Computed values

CrOI (Pmmn) by PBE => E$_f$ -1.15 eV per atom
CsCuZnF$_6$ (cesium copper zinc fluoride) (Imma) by PBE => maximum on-site magnetic moment 1.00 μ_B, magnetisation μ$_{0M}$ 0.00 T, energetic preference for ferromagnetism over the lowest-lying alternative ordering -96 meV per magnetic atom
BaSr$_2$Cl$_6$ (barium strontium chloride) (P$\bar{3}$m1) by DD-r2SCANH with spin-orbit coupling => calculated band gap 8.45 eV
LaIr2B (Cmcm) by r2SCAN => magnetization M 0.00 μB per atom
K2MnCl4 (Fd-3m) by r2SCAN+U+rVV10 (remark: the magnetic order is undecided) => maximum on-site magnetic moment 4.37 μ_B, magnetisation μ$_{0M}$ 0.00 T, energetic preference for ferromagnetism over the lowest-lying alternative ordering 0.0 meV per magnetic atom
Na$_2$PdS$_2$ (sodium palladium sulfide) (Cmc2$_1$) by rev-vdW-DF2 => crystallographic density D$_x$ 3.61 g/cm^3, formation energy ΔE$_{cp}$ relative to the most competing phases -23 meV per atom
Pt$_3$VO$_8$ (platinum vanadium oxide) (P$\bar{3}$m1) by r2SCAN => cell volume per atom 12.1 A^3/atom
intermetallic HfAuAl (P4$_1$22), without spin polarization by r2SCAN => bulk modulus B$_0$ 151 GPa
Cs$_2$Li$_2$Hg$_3$S$_5$ (cesium lithium mercury sulfide) (Cm) by r2SCAN => crystallographic density D$_x$ 5.38 g/cm^3, formation energy ΔE$_{cp}$ relative to the most competing phases 69 meV per atom, atomisation energy per atom 2.57 eV per atom
AgBiP$_2$S$_6$ (P$\bar{3}$1c) by HSE06 => calculated band gap 2.33 eV [measured: AgBiP2S6 (P-1): band gap = 1.7 eV (powder, 295 K, diffuse reflectance)]
YAsTe (Pnma) by r2SCAN+rVV10 => magnetization M 0.00 μB per atom
Ba9In4 (I4/m) by r2SCAN => cell volume per atom 45.9 A^3/atom
KLuTe$_2$ (potassium lutetium telluride) (P6$_3$/mmc) by HSE06 => calculated direct gap E$_g$^dir 2.98 eV
intermetallic Hf$_2$Rh$_2$In (P4/mbm) by r2SCAN => E$_f$ -0.78 eV per atom
HgTa$_3$S$_6$ (mercury tantalum sulfide) (Cmcm) by r2SCAN => cell volume per atom 22.0 A^3/atom
Mn$_4$NbS$_8$ (manganese niobium sulfide) (Cm) by r2SCAN => crystallographic density D$_x$ 3.68 g/cm^3, formation energy ΔE$_{cp}$ relative to the most competing phases 59 meV per atom, atomisation energy per atom 4.24 eV per atom
CsRbO (cesium rubidium oxide) (P2/m) by HSE06 => calculated direct gap E$_g$^dir 1.74 eV
K$_3$YF$_6$ (potassium yttrium fluoride) (P2$_1$/c) by PBE => crystallographic density D$_x$ 2.73 g/cm^3, formation energy ΔE$_{cp}$ relative to the most competing phases -5 meV per atom, atomisation energy per atom 4.71 eV per atom
ThO(CN$_2$) (C2/m) by HSE06 => calculated band gap 3.93 eV
ScFeH$_7$ (scandium iron hydride) (R3m) by r2SCAN => crystallographic density D$_x$ 2.86 g/cm^3, formation energy ΔE$_{cp}$ relative to the most competing phases 47 meV per atom, atomisation energy per atom 3.00 eV per atom
KNaS$_2$ (potassium sodium sulfide) (P6$_3$/mmc) by r2SCAN => magnetization M 0.00 μB per atom
NaAs3O4Cl2 (P1) by r2SCANh => calculated band gap 4.64 eV
teepleite (Na$_2$[B(OH)$_4$]Cl) by r2SCAN+rVV10 => crystallographic density D$_x$ 2.17 g/cm^3, formation energy ΔE$_{cp}$ relative to the most competing phases -4 meV per atom, atomisation energy per atom 4.29 eV per atom [measured: density = 2.076 g/cm³ (teepleite)]
intermetallic LaRhZn$_2$ (R$\bar{3}$m), without spin polarization by r2SCAN => bulk modulus B$_0$ 94 GPa